DFT results

3R-AlCuO2, temperature: 300, grain: 20 / GGA-PBEsol / lattice thermal conductivity in its best direction at 300 K by the Boltzmann equation in PBEsol: 69.85 W/(m K) / mean lattice thermal conductivity with one isotope of each element at 300 K by the Boltzmann equation in PBEsol: 60.14 W/(m K) / share of the heat-carrying phonons' scattering that is by four-phonon collisions at 300 K by the Boltzmann equation in PBEsol: 9.8 % / free path beyond which half of the heat is carried at 300 K by the Boltzmann equation in PBEsol: 76.4 nm / lattice thermal conductivity along a at 300 K by the Boltzmann equation in PBEsol: 53.96 W/(m K) / lattice thermal conductivity along b at 300 K by the Boltzmann equation in PBEsol: 53.96 W/(m K) [experiment: thermal conductivity = 3.5 W/(m K) (delafossite, 298 K)]
HfTaC2 (space group R-3m) / GGA-PBEsol / shear modulus: 219 GPa / Young's modulus: 527 GPa [experiment: HfTaC2 (alloy, Fm-3m): Young's modulus = 559.3 GPa]
Cu2GaAlSe4 (space group I-4), carriers: electrons / PBEsol, with HSE06's band energies / electron mobility from full matrix elements, along the best axis: 1600 cm²/(V s) / electron mobility in the basal plane, where the crystal is tetragonal, trigonal or hexagonal: 1600 cm²/(V s) / electron mobility along c: 1500 cm²/(V s) / weighted electron mobility, the mobility times the density-of-states mass to the power 3/2: 84 cm²/(V s) / momentum relaxation time of electrons: 130 fs / size of the Seebeck coefficient with 10¹⁸ electrons per cm³, by that model: 220 μV/K
W3Sc2O12 (space group P2_13) / r²SCAN / density: 4.18 g/cm³ / energy above competing phases: 6 meV/atom / cohesive energy: 6.67 eV/atom [experiment: W3Sc2O12 (Pbcn): density = 4.49 g/cm³]